Simulation summary

- Pb3O4 [P4_2/mbc]: rVV10 V/N 19.4 Å3/atom; vs measured: volume = 18.20 Å³/atom (293 K, diffraction)
- Ba6BiB3S12 [P2_1/c]: LAK V/N 27.0 Å3/atom; vs measured: volume = 25.68 Å³/atom (293 K, diffraction)
- Co2B [I4/mcm]: MACE-MPA-0 (a learned potential that was trained on PBE), at its own relaxed structure and not DFT's V/N 8.6 Å3/atom; vs measured: volume = 8.85 Å³/atom (diffraction)
- KSb [P2_1/c]: DFT (LDA) V/N 35.1 Å3/atom; vs measured: volume = 37.39 Å³/atom (diffraction)
- HoPt2 [Fd-3m]: revPBE V/N 19.1 Å3/atom; vs measured: volume = 18.23 Å³/atom (diffraction)
- KInS2 [C2/c]: PBE+D3 V/N 27.8 Å3/atom; vs measured: volume = 27.91 Å³/atom (diffraction)
- orthorhombic BaZn2As2: DFT-r2SCAN V/N 23.2 Å3/atom; vs measured: volume = 23.19 Å³/atom (diffraction)
- zircon-type YVO4: PBE+U V/N 13.6 Å3/atom; vs measured: volume = 13.28 Å³/atom (diffraction)
- rock-salt RbF: B3LYP V/N 23.6 Å3/atom; vs measured: volume = 22.43 Å³/atom (diffraction)
- foordite SnNb2O6: DFT-r2SCAN V/N 13.0 Å3/atom; vs measured: volume = 12.87 Å³/atom (diffraction)
- Pb5S2I6 [C2/m]: B3LYP (remark: it relaxed far from the starting structure) V/N 43.2 Å3/atom; vs measured: volume = 35.26 Å³/atom (diffraction)
- NaYbS2 [R-3m]: DFT-PBEsol V/N 21.5 Å3/atom; vs measured: volume = 22.07 Å³/atom (diffraction)
- cementite (Fe3C) [Pnma]: PBEsol, at 300 K with vibrations, on the crystal relaxed again in that V/N 9.1 Å3/atom; vs measured: volume = 9.70 Å³/atom (340 K, diffraction)
- PrLuSe3 [Cmcm]: OFR2 V/N 25.6 Å3/atom; vs measured: volume = 25.67 Å³/atom (193 K, diffraction)
- mullite-type BiMn2O5: PBE+U V/N 12.2 Å3/atom; vs measured: volume = 11.59 Å³/atom (diffraction)
- tephroite (Mn2SiO4): BLYP V/N 12.1 Å3/atom; vs measured: volume = 11.61 Å³/atom (diffraction)
- ReB4 [P6_3/mmc]: r2SCANh V/N 8.0 Å3/atom
- C40 TaSi2 [P6422]: HSE06+D3 V/N 13.8 Å3/atom; vs measured: volume = 14.47 Å³/atom (diffraction)
- Ba2BiInS5 [Cmc2_1]: r2SCAN+D3 V/N 27.2 Å3/atom; vs measured: volume = 27.36 Å³/atom (293 K, diffraction)
- CePt2 [Fd-3m]: PBE0 V/N 19.5 Å3/atom
- delta-AuSn [P6_3/mmc]: DFT (LDA) V/N 21.9 Å3/atom; vs measured: volume = 22.35 Å³/atom (diffraction)
- bixbyite Y2O3: DFT-PBEsol V/N 14.7 Å3/atom; vs measured: volume = 14.87 Å³/atom (diffraction)
- FeB-type HfSi: PBE0 V/N 16.9 Å3/atom; vs measured: volume = 16.97 Å³/atom (diffraction)
- B31 RhGe: HSEsol V/N 14.5 Å3/atom; vs measured: volume = 15.01 Å³/atom (diffraction)
- B2 ScRu [Pm-3m]: DFT-r2SCAN V/N 16.3 Å3/atom; vs measured: volume = 16.43 Å³/atom (diffraction)
- inyoite (CaB3O3(OH)5·4H2O): LAK V/N 8.3 Å3/atom
- rock-salt LaTe [Fm-3m]: DFT (LDA) V/N 31.9 Å3/atom; vs measured: volume = 33.32 Å³/atom (diffraction)
- C15 ScIr2 [Fd-3m]: SCAN V/N 16.2 Å3/atom; vs measured: volume = 16.53 Å³/atom (diffraction)
- ZnWO4 [P2/c]: AM05 V/N 11.0 Å3/atom; vs measured: volume = 11.03 Å³/atom (diffraction)
- Li(H2SeO3)(HSeO3) [Pc]: revPBE (remark: it relaxed far from the starting structure) V/N 18.9 Å3/atom; vs measured: volume = 10.77 Å³/atom (diffraction)
- bcc Rb: r2SCAN+D4 V/N 93.6 Å3/atom; vs measured: volume = 88.37 Å³/atom (77 K, diffraction)
- BiTeCl [P63mc]: DFT-r2SCAN V/N 34.6 Å3/atom